Calculated properties

KRbTiBrCl5 (#44)
functional: HSE06
formation energy per atom: -1.9 eV atom⁻¹

HfPd4In3 (#139), (1 0 0) surface plane, 6.9 Å film
functional: r²SCAN
calculated band gap E_g: 0.0 eV

YCuOSe (#129), (1 0 0) surface plane, 9.6 Å film
functional: mBEEF
remark: doubtful: it includes the strain energy of another functional's geometry
surface energy σ: 0.8 J m-2

LaPdZn2Si (#44), (1 0 0) surface plane, 8.5 Å film
functional: HSE06
density of electronic states g(E) within roughly 0.2 eV on either side of the Fermi level: 0.357 states/eV per atom

Rh3Al4 (#166), (0001) surface plane, 20.2 Å film
functional: HSE12+SOC
density of electronic states g(E) within roughly 0.2 eV on either side of the Fermi level: 0.355 states/eV per atom

beta-Si3N4 (P63/m), Rh substituting for Si, 1 in 18
functional: LDA
remark: doubtful: it includes the strain energy of another functional's geometry
substitution energy E_sub: 7.5 eV

Y4Ga2SnGe3 (#8)
functional: PBEsol
atomic volume: 22 A^3/atom

CoTeS (#156), freestanding sheet, 2 layers
functional: rMS-RPBEl
density of electronic states g(E) within roughly 0.2 eV on either side of the Fermi level: 0.445 states/eV per atom

CsAuTe, (001) film, about 14 Å thick
functional: PBEsol
cell parameter a: 5.393 Å
lattice constant b: 5.888 Å
mean NN distance: 2.981 Å
vertical height h between the lowest and highest atoms: 11.58 Å

Pb2SeTe (#10), (1 1 0) surface plane, 7.7 Å film
functional: HSE06
calculated direct gap E_g,dir: 1.427 eV
experiment: bulk PbSe0.5Te0.5 (alloy, Fm-3m): band gap 0.3 eV (300 K, optical gap)

FeOCl-type ZrNCl, freestanding sheet, 3 layers
functional: rVV10
conduction-band effective mass: 0.37 m0

rock salt HfN (#225)
functional: MS-PBEl
density of electronic states g(E) within roughly 0.4 eV on either side of the Fermi level: 0.291 states/eV per atom